Task: estimate the DFT-PBEsol result for intermetallic Co4PdPt4Ni4 [#87].
Answer: theoretical band gap 0.0 eV

Task: estimate the DFT (r2SCAN) result for AlVO4 [Cmcm].
Answer: lattice constant a 5.498 Å, lattice constant b 8.069 Å, lattice constant c 5.824 Å, density 3.648 g/cm³, mean distance to the nearest neighbour 1.739 Å and shortest distance between two atoms 1.655 Å

Q: What does DFT-PBEsol give for the (0001) surface of VAu3 [P63/mmc] (4.6 Å film) (remark: not the ground state)?
A: The surface energy is 1.2 J/m².

Q: What does DD-r2SCANH give for Be incorporated on the Mg sublattice in magnesium acetylide [#136] (dopant: Be, 25%) (remark: doubtful: the cell's symmetry or starting geometry may have kept it from a lower structure)?
A: The theoretical widest gap near the Fermi level is 4.529 eV and the theoretical gap between filled and empty levels is 4.529 eV.

Task: estimate the MACE-MPA-0 (machine-learned potential) result for a (010)-oriented surface of intermetallic Fe4Ni5 [#71] (thickness t = 13.2 Å) (remark: doubtful: a label or description may not fit the structure that was computed).
Answer: surface energy 2.9 J/m²

Q: What does hybrid DFT (HSE06) give for the (110) surface of AuCu4 [I4/m] (8.3 Å film) (remark: doubtful: it includes the strain energy of another functional's geometry)?
A: The surface energy is 1.4 J/m².
In experiments on Cu0.8Au0.2 (alloy), the mean surface energy is 1.16 J/m² (1123 K).

Q: What does DFT-PBEsol give for Si incorporated on the Se sublattice (next to 2 Cu and 2 Ge) in orthorhombic copper germanium selenide [#44] (site fraction 1/15) (remark: doubtful: it relaxed to a cell whose proportions differ from the given one's by over 8%)?
A: The density of states within about 0.4 eV of the Fermi level is 0.269 states/eV per atom.

Task: estimate the hybrid DFT (HSE06) result for magnesium oxide.
Answer: theoretical widest gap near the Fermi level 6.559 eV and theoretical gap between filled and empty levels 6.559 eV
Experimentally, MgO (Fm-3m) has a band gap of 7.8 eV (magnesia).

Q: What does r2SCAN+rVV10 give for a neutral vacancy on the Ca sublattice (next to 9 Ca and 3 La) in intermetallic Ca3La2 [#166] (supercell of 35 atoms)?
A: The density of states within about 0.4 eV of the Fermi level is 1.283 states/eV per atom.

Q: What does r2SCAN+rVV10+SOC give for Ga5SnP2As2Sb2 [#8] (middle dopant–dopant configuration) (remark: doubtful: it includes the strain energy of another functional's geometry)?
A: The interaction energy of the pair (negative for attraction) is -0.028 eV.

Q: What does r2SCAN+D4 give for a (11-20)-oriented surface of Ac2S2Te [#164] (thickness t = 4.8 Å)?
A: The electron affinity is 2.4 eV.

Task: estimate the DFT (r2SCAN) result for a neutral vacancy on the Ir sublattice (site 2 of 3) in intermetallic Mo2Ir5Pt [#38] (32-atom supercell, referenced to the pure elements).
Answer: defect formation energy 1.9 eV

Q: What does r2SCAN+SOC give for Zr incorporated on the Ti sublattice in titanium disilicide [#153] (site fraction 1/9)?
A: The density of states within about 0.4 eV of the Fermi level is 0.387 states/eV per atom.

Q: What does DFT (r2SCAN) give for Ta incorporated on the Hf sublattice (6-fold site) in hafnium germanide Hf3Ge2 [#127] (site fraction 1/18)?
A: The substitution energy is 0.7 eV.

Q: What does hybrid DFT (HSE06) give for a neutral vacancy on the Ir sublattice (next to 12 Ir) in intermetallic RuIr3 [#123] (Ir-rich case, periodic cell with 32 atoms) (remark: doubtful: it includes the strain energy of another functional's geometry)?
A: The defect formation energy is 2.1 eV.

Q: What does DFT (r2SCAN) give for CdZnGe2O6 [#15]?
A: The lattice constant a is 10.09 Å, the lattice constant b is 9.828 Å, the lattice constant c is 5.646 Å, the density is 5.303 g/cm³, the mean distance to the nearest neighbour is 1.817 Å and the β of the conventional cell is 110.4 °.

Q: What does r2SCANh give for CaAu2SiSe4 [#23]?
A: The theoretical band gap is 1.7 eV.

Q: What does DFT (r2SCAN) give for a neutral Sb vacancy (site 5 of 6) in InAl5Sb6 [Pm] (24-atom cell)?
A: The mean outward shift of the defect site's first shell of neighbours is -0.191 Å and the largest shift of a host atom is 0.724 Å.

Task: estimate the HISS result for a (100)-oriented surface of lanthanum nickel silver silicide LaNiAgSi2 [#129] (thickness t = 4.2 Å) (remark: doubtful).
Answer: density of states within about 0.2 eV of the Fermi level 0.326 states/eV per atom

Q: What does BEEF-vdW give for Mn incorporated on the Mg sublattice (9-fold site) in ordered Ba0.75Ca0.25Mg [#123] (site fraction 1/16) (remark: doubtful: it includes the strain energy of another functional's geometry)?
A: The substitution energy is 1.2 eV.

Task: estimate the DFT-PBEsol result for NiYb [Pnma].
Answer: energy of formation -0.3 eV per atom
Experiment gives it a formation enthalpy of -56 kJ/mol (direct reaction calorimetry).

Q: What does TPSSh give for a neutral Sc interstitial in CsScS2 [R-3m] (28-atom cell) (remark: doubtful: the moment doesn't fit the electron count, so bands are partly filled on this k-mesh)?
A: The theoretical widest gap near the Fermi level is 2.217 eV, the theoretical gap between filled and empty levels is 0.000 eV, the net spin moment of the cell is 1.75 μB and the largest spin moment on one atom is 0.523 μB.

Q: What does DFT (LDA) give for a neutral vacancy on the Li sublattice in a sheet of Li2TeI6 (supercell of 63 atoms)?
A: The work function is 6.5 eV.

Task: estimate the BEEF-vdW result for a neutral Hf interstitial in Hf2Ti4In2C [I4/mmm] (36-atom cell).
Answer: density of states within about 0.4 eV of the Fermi level 0.940 states/eV per atom

Q: What does WC give for a neutral Ar interstitial in gallium antimonide (Sb-rich case, periodic cell with 32 atoms) (remark: doubtful: it includes the strain energy of another functional's geometry)?
A: The defect formation energy is 2.8 eV.

Q: What does WC give for Pd incorporated on the Ga sublattice in zinc gallate [#141] (site fraction 1/8) (remark: doubtful: the moment doesn't fit the electron count, so bands are partly filled on this k-mesh)?
A: The net spin moment of the cell is 0.875 μB and the largest spin moment on one atom is 0.482 μB.

Task: estimate the r2SCAN+D3(BJ) result for Ir substituting for Mg in wurtzite MgSe [P63mc] (1 in 36).
Answer: net spin moment of the cell 3 μB and largest spin moment on one atom 1.737 μB

Task: estimate the PET-OMAD-S (machine-learned potential) result for Cd incorporated on the Al sublattice in intermetallic La2Ir4AlSn3 [#115] (site fraction 1/4).
Answer: substitution energy 1.0 eV

Task: estimate the DFT-PBEsol result for Hf4Fe4Ir2Rh2AlIn3 [Fmm2].
Answer: volume 15 Å³ per atom

Task: estimate the SevenNet-l3i5 (machine-learned potential) result for the (11-20) surface of CoPd2Ni4 [R3m] (3.9 Å film).
Answer: surface energy 1.9 J/m²

Task: estimate the DFT-PBEsol result for intermetallic TaW3 [#123].
Answer: density of states within about 0.4 eV of the Fermi level 0.399 states/eV per atom

Task: estimate the MS1 result for a (110)-oriented surface of intermetallic CrPt5 [#123] (thickness t = 5.7 Å) (remark: doubtful: it includes the strain energy of another functional's geometry).
Answer: surface energy 2.2 J/m²